DFT results

- Ca2MnN2 (space group C2/m, #12): r2SCAN+rVV10 magnetic moment 0.00 μ_B/atom
- Co4Al3Ge (space group P4/mmm, #123), -1% biaxial strain in the (001) plane: r²SCAN magnetic moment 0.21 μ_B/atom
- Cu3Ni (space group I4/mmm, #139), on the lattice of Cu3Al: r2SCAN-L magnetic moment 0.00 μ_B/atom
- Co2NiZnN (space group P4/mmm, #123): PBEsol magnetic moment 0.24 μ_B/atom
- DyIrSi3 (space group I4mm, #107): HSE06 magnetic moment 0.99 μ_B/atom
- Co4Ni2Al3In3 (space group I4/mmm, #139): BLYP magnetic moment 0.14 μ_B/atom
- Sr3FeCu2O6 (space group C2/m, #12), on the lattice of Ca3FeCu2O6: HSE06 magnetic moment 0.33 μ_B/atom
- DyMn2O6 (space group P-31m, #162): PBEsol magnetic moment 0.00 μ_B/atom
- MgCoO2 (space group P4/mmm): BLYP (remark: not the ground state) magnetic moment 0.54 μ_B/atom
- MnPd5P (space group P4/mmm, #123): PBEsol magnetic moment 0.63 μ_B/atom; vs measured: saturation moment per atom 0.5714 μB (anti-CeCoIn5-type tetragonal, powder, 2 K, isothermal magnetization)
- gadolinium orthoniobate (space group I4_1/amd, #141), on the lattice of GdVO4: r²SCAN magnetic moment 1.17 μ_B/atom
- CuAuF4 (space group C2/m): rVV10 magnetic moment 0.00 μ_B/atom